As measured, PbSe0.5Te0.5 (alloy, Fm-3m) has a band gap of 0.3 eV (300 K, optical gap). When Pb2SeTe (space group P4mm) is calculated with LDA (remark: doubtful: the k-points may have missed a band edge, or a crossing of bands), the computed band gap E_g is 0.36 eV. When YI3 (space group P-31m) is calculated with PBE, the computed minimum vertical band gap is 2.728 eV. When orthorhombic Al2PAs (space group No. 31) is calculated with LDA, the calculated density is 3.118 g/cm³, the nearest-neighbor distance averaged over all atoms is 2.377 angstrom, the lattice parameter a is 3.922 angstrom, the cell parameter along the b axis is 7.846 angstrom, the unit-cell edge length c is 5.533 angstrom and the mean Al-site bond distance (CN = 4) is 2.401 angstrom. We ran PW91 on delta-TiH2 (remark: doubtful: the cell is unstable against strain in DFT) and found that its c11 is 118.1 GPa, its c12 is 151.2 GPa and its c44 is -20.45 GPa.